Calculated properties

AM05 predicts that SiC [Ama2] (remark: doubtful: it includes the strain energy of another functional's geometry) has an enthalpy of formation of 0.73 eV atom⁻¹. When SiC (β, cubic, F-43m) is measured, the formation enthalpy is -65.3 kJ/mol (298 K). AM05 gives TaVSn₂ [I4mm] a volume of 20.3 Å³/atom. DFT-PBEsol gives CdGaPSe [R3m] a calculated direct band gap of 0.599 eV. DFT-PBEsol predicts that LaNi₃Zn₂ [Cmmm] has a softest optical mode frequency at q = 0 (negative if unstable) of 88.82 cm-1, a λ of 0.331 and an electron mean free path at 300 K of 5.708 nm. MACE-MPA-0 (machine-learned potential) gives SrCaCdAsSb [Cmc2₁] (uniaxial strain ∥ [100]: -1%) a softest optical mode frequency at q = 0 (negative if unstable) of 43.86 cm-1. hybrid DFT (HSE06) gives CaMgTl₂Br₃Cl₃ [P1] (remark: doubtful: the cells may differ in a second way, such as a distortion that only some of them made, so their differences needn't come from the stated change) a calculated band-gap energy of 4.53 eV. HSE06+D3(BJ) predicts that HfTiS4 [P-3m1] has a calculated direct band gap of 1.312 eV. mBJ predicts that chalcopyrite beryllium silicon nitride [I4̄2d] (at 10 gigapascals) has a calculated direct band gap of 5.140 eV. DFT (r2SCAN) predicts that coesite (silica) ((010) in-plane biaxial strain of +1%) has an a of 7.220 angstrom, a unit-cell edge length b of 12.34 angstrom, a c lattice constant of 7.205 angstrom, a mass density of 2.859 g/cm3, a ⟨d_NN⟩ of 1.614 angstrom and a minimum distance from Si to its nearest neighbors of 1.603 angstrom. Experimentally, SiO2 (coesite, C2/c) has a = 7.143, c = 12.36 Å (296 K, monoclinic setting with gamma = 120 deg, X-ray diffraction, on the paper's own axes). Experimentally, unstrained SiO2 (α tridymite, C2/c) has a density of 2.27 g/cm³. DFT (r2SCAN) gives Fr₂LuAgBr₆ [Fm3̄m] (uniaxial strain ∥ [110]: -1.5%) (remark: without LO-TO splitting) a highest-frequency Γ mode without LO–TO splitting of 185 cm-1. DFT (r2SCAN) predicts that W₂CuPt [P4/mmm] (remark: without LO-TO splitting) has a highest-frequency Γ mode without LO–TO splitting of 203 cm-1. DFT-PBEsol gives Ba₃Cd₃SbAs₂H₃ [R3] (remark: doubtful) a static dielectric constant of 19.2. DFT-PBEsol predicts that Ta2VGe6 [C222] has a bulk modulus of 160 GPa. hybrid DFT (HSE06) predicts that RuNiGe [P4/nmm] has a volume of 13.1 Å³/atom. DFT-PBEsol predicts that CsNaOsO4 [I-4] (-1.5% biaxial strain in the (100) plane, other dimensions held) has a calculated direct band gap of 1.306 eV. SevenNet-l3i5 (machine-learned potential) predicts that La3Al4Ge2 [P-62m] has an isotropic shear modulus μ (Hill approximation) of 17.75 GPa, a Young's modulus E in the Hill approximation of 48.54 GPa, a single-crystal elastic constant C11 of 68.66 GPa, a single-crystal elastic constant C12 of 49.55 GPa, a single-crystal elastic constant C13 of 55.35 GPa and a single-crystal elastic constant C33 of 107.7 GPa. M06 gives akimotoite (MgSiO3) [R-3] (+1.5% uniaxial strain along [1-100], other dimensions held) a calculated direct band gap of 9.023 eV. As measured, unstrained MgSiO3 (enstatite, Pbca) has a band gap of 8.8 eV (300 K, normal-incidence specular reflectance). DFT-PBEsol gives CuAu-ordered CuInS2 [P-4m2] (+1.5% biaxial strain in the (110) plane) a volume of 20.9 Å³/atom. Experiment gives unstrained CuInS2 (I-42d) a volume of 21.20 Å³/atom (diffraction). rSCAN gives CLYC (CLYC) a calculated band-gap energy of 5.42 eV. In experiments on Cs2LiYCl6 (Fm-3m), the band gap is 7.5 eV (estimate from optical spectroscopy). SCAN gives L12 Fe₃Pt [Pm3̄m] ((111) in-plane biaxial strain of +3%) a D(E) averaged from about 0.2 eV below to about 0.2 eV above E_F of 0.633 states/eV per atom, an average Fermi velocity of 3.832 10⁵ m/s, a spin polarisation near the Fermi level of -63.98 % and a largest on-site spin moment of 3.057 μB. When unstrained Fe3Pt (Pm-3m) is measured, the ordered moment is 2.7 μB (for Fe). PET-OMat-S (machine-learned potential) gives In₄PAs₃ [P3m1] a bulk modulus of 50 GPa. AM05 predicts that Ag₃Au₃TaNbS₈ [C222] has a calculated band-gap energy of 1.04 eV. DFT-PBEsol gives LiHfNO [P-6m2] (remark: without LO-TO splitting) a highest-frequency Γ mode without LO–TO splitting of 609 cm-1. DFT (LDA) predicts that InBiSb2Se2Te4 [Pm] (remark: doubtful: it includes the strain energy of another functional's geometry) has an enthalpy of formation of -0.20 eV atom⁻¹. B3LYP+SOC gives Ag₂CdSiSe₄ [I4̄2m] (uniaxial strain ∥ [001]: +1%) a softest optical mode frequency at q = 0 (negative if unstable) of 37.54 cm-1. r²SCAN+D4 gives Cs₂AlGaF₈ [I4/mmm] an average high-frequency dielectric constant of 2.225, a directionally averaged long-wavelength refractive index of 1.492 and an optical anisotropy Δn (n_e − n_o) of -0.017. DFT (r2SCAN) gives BaCuGaSi₂ [I4̄m2] an enthalpy of formation of -0.31 eV atom⁻¹. MACE-MPA-0+D3(BJ) (machine-learned potential) predicts that GaAl₂P₃ [I4̄m2] ([001] axis strained by +2.4%, remaining dimensions unchanged) has a ΔE vs. the undeformed cell of 4.719 meV atom⁻¹ and a uniaxial stress σ (positive in tension) of 3.121 GPa. DFT (LDA) predicts that Cu₂Al₂S₃Te [C2] (+2.25% (100) biaxial strain, out-of-plane dimension fixed) has a ΔE vs. the undeformed cell of 10.92 meV atom⁻¹ and a half-trace of the in-plane stress tensor (compression negative) of 3.731 GPa. SOGGA predicts that In₃Ga₂AsSb₄ [R3m] (uniaxial strain ∥ [0001]: -2.25%) has a calculated band-gap energy of 0.00 eV. MACE-MPA-0 (machine-learned potential) gives BaSrAsI [R3m] ((112̄0) in-plane biaxial strain of -0.8%) (remark: without LO-TO splitting) a highest-frequency Γ mode without LO–TO splitting of 137 cm-1. DFT-PBEsol predicts that Mo2NiRh [Cmmm] has an enthalpy of formation of -0.08 eV atom⁻¹.